First-principles data

crystal & space group & case & experiment & theory & remark & result \\
\hline
HfCs$_{2}$S$_{3}$ & P2$_{1}$/m & ε_[001] = -2.25%, uniaxial & - & PBEsol & - & calculated E$_{g}$^dir 1.459 eV \\
Mn$_{2}$Li$_{2}$B$_{2}$O$_{7}$ & P2$_{1}$/m & - & - & PBE+U & - & E$_{form}$ -2.4 eV/atom \\
Hf2Zr2TiN5 & R-3m & - & - & vdW-DF2 & - & E$_{form}$ -1.9 eV/atom \\
ordered AlAs$_{0.5}$Sb$_{0.5}$ & R3m & +6.75% [1$\bar{1}$00]/[0001] shear strain & - & PBEsol+D3(BJ) & - & calculated band gap E$_{g}$ 0.3 eV \\
AlGa$_{3}$In$_{2}$P$_{6}$ & Cm & - & - & PET-MAD-S 1.6 (machine-learned potential) & - & compression modulus 74 GPa \\
ordered LiMnP$_{0.25}$As$_{0.75}$ & Amm2 & - & - & PBEsol & - & net magnetization 0.5 μ_B/atom \\
HfSn3S3Se5 & Pm & -0.75% biaxial strain in the (001) plane & - & PBE+D3(BJ) & - & distance from selenium to the furthest atom in its first coordination sphere 2.750 angstrom; strain along the (001) plane normal 0.594 % \\
CrH2 & Fm-3m & - & - & MACE-MPA-0 (machine-learned potential) & not the ground state & atomic volume 6 Å3/atom \\
ordered GaAs$_{0.2}$Sb$_{0.8}$ & R3m & under biaxial strain of +2% in the (10$\bar{1}$0) plane, other dimensions fixed & - & PBE & - & density of states N(E) averaged over approximately E$_{F}$ ± 0.2 eV 0.026 states/eV per atom \\
SnPbPF & Amm2 & - & - & LDA & - & calculated band gap E$_{g}$ 0.0 eV \\
wurtzite BiIn & - & - & - & PBE & doubtful & density of states N(E) averaged over approximately E$_{F}$ ± 0.2 eV 0.057 states/eV per atom \\
Zn$_{4}$LaLiGe$_{4}$ & P4mm & ε_[110] = +1.5%, uniaxial & - & PBEsol & - & cell length a 4.243 angstrom; c lattice constant 10.48 angstrom; mass density 6.142 g/cm3; average nearest-neighbor distance ⟨d$_{NN}$⟩ 2.600 angstrom; shortest Ge–neighbor distance in the first coordination shell 2.381 angstrom; distance from germanium to the furthest atom in its first coordination sphere 2.604 angstrom \\
ordered Hf$_{1.5}$Zr$_{1.5}$N$_{2}$O$_{3}$ & Cm & +3% strain along [010], no Poisson relaxation & - & HSE06@PBE & - & calculated band gap E$_{g}$ 4.3 eV \\
CuTi & P$\bar{6}$m2 & under biaxial strain of -2.4% in the (0001) plane, other dimensions fixed & - & LDA & doubtful & E$_{strain}$ 15.41 meV atom⁻¹; average in-plane stress (tensile positive) -8.341 GPa \\
ordered Ga$_{0.5}$Al$_{0.5}$Sb & Cm & - & - & PBE & - & density of states N(E) averaged over approximately E$_{F}$ ± 0.2 eV 0.401 states/eV per atom \\
Sc$_{2}$LaS$_{4}$I & P4/mmm & - & - & PBE & - & calculated E$_{g}$^dir 0.754 eV \\
ordered Sc$_{0.5}$In$_{0.5}$N & P4/mmm & +3.6% strain along [110], no Poisson relaxation & - & PBE & doubtful & lowest zone-center optical phonon frequency (negative if imaginary) -65.27 cm^-1 \\
Zr$_{2}$Si & R$\bar{3}$m & - & - & rev-vdW-DF2 & - & lowest zone-center optical phonon frequency (negative if imaginary) 177.0 cm^-1 \\
SnPbSTe & Pmmn & +2.4% strain along [001], no Poisson relaxation & - & PET-OMat-S (machine-learned potential) & - & E$_{strain}$ 2.890 meV atom⁻¹; axial stress under uniaxial loading (tensile positive) 1.163 GPa \\
ordered MgGe$_{0.5}$Si$_{0.5}$N$_{2}$ & I$\bar{4}$ & under an applied pressure of 10 GPa & - & TASK & - & calculated E$_{g}$^dir 4.989 eV \\
alpha-Si$_{3}$N$_{4}$ & P31c & - & volume = 10.49 Å³/atom (diffraction) & PBEsol & - & atomic volume 11 Å3/atom \\
ordered PbMgS$_{1.75}$Se$_{0.25}$ & Cm & (100) biaxial strain, ε = -1% & - & PBEsol & - & effective mass of electrons 0.72 m_0 \\
M'-TaLuO$_{4}$ & - & ε_[010] = +1.5%, uniaxial & - & PBEsol & doubtful & effective mass of electrons 1.96 m_0 \\
PbCo$_{2}$V & Fm$\bar{3}$m & - & - & PBE & - & density of states N(E) averaged over approximately E$_{F}$ ± 0.2 eV 0.986 states/eV per atom; avg. Fermi velocity v$_{F}$ 1.470 10⁵ m/s; spin polarization around the Fermi energy 90.35 %; largest on-site spin moment 1.023 μB \\